At the PBEsol+D3 level, a neutral Sb-on-Al antisite (Sb(Al)) (site 2 of 3) in Al3AsIn2Sb4 [Cm, No. 8] (supercell size: 30 atoms, reference: pure elements) (remark: doubtful: it includes the strain energy of another functional's geometry) shows an E_form of 1.39 eV.
According to PBE+D3, BiSb5Te6 [P3m1, No. 156] has a calculated E_gap (HOMO-LUMO) of 0.096 eV.
According to DFT (LDA), hcp Li has a density of states within about 0.2 eV of the Fermi energy of 0.500 states/eV per atom and an avg. Fermi velocity vF of 7.527 10⁵ m/s.
At the DFT (PBEsol) level, Bi2Sb2SeTe5 [Cm] shows a bulk modulus K of 33 GPa.
At the Stillinger-Weber (force field) level, Cd4HgSe2Te3 [Imm2, No. 44] shows a transverse wave speed cT in a polycrystalline solid of 1.855 km s⁻¹ and a Debye temperature (elastic) of 195.5 K.
At the MACE-MPA-0 (machine-learned potential) level, PbCdTe2 (lead cadmium telluride) [R-3m, No. 166] shows a C44 of 18.17 GPa.
According to PBEsol+D3(BJ), the In2NP (11-20) surface [P3m1, No. 156] (3.8 Å slab) (remark: doubtful: it includes the strain energy of another functional's geometry) has a specific surface energy of 0.80 J m-2.
At the HSE06@PBE level, a sheet of gamma-GaSe [R3m] (1 layer) shows a calculated energy gap of 2.91 eV. In the lab, GaSe (R3m) shows a band gap of 2.3 eV (film, doped, 3 layers, 77 K, Scanning tunnelling spectroscopy).
According to DFT (PBE), a (010) film of CoFe (about 12 Å thick ({110} on the underlying cubic axes)) has a magnetization M of 2.19 Bohr magnetons per atom.
According to DFT (PBEsol), Ba3Al2Si2 (barium aluminum silicide) [Immm, No. 71] has a density of states within about 0.2 eV of the Fermi energy of 0.525 states/eV per atom.
According to r²SCAN+D4, a neutral Zn vacancy in BaZnAsF [P4/nmm] (32-atom cell, from the pure elements) (remark: doubtful: it includes the strain energy of another functional's geometry) has an E_form of 1.97 eV.
According to PBEsol+D3, the (1 0 0) facet of CaBe2Ge2 (calcium beryllium germanide) [P4/nmm, No. 129] (8.1 Å slab) has a work function Φ of 4.04 eV.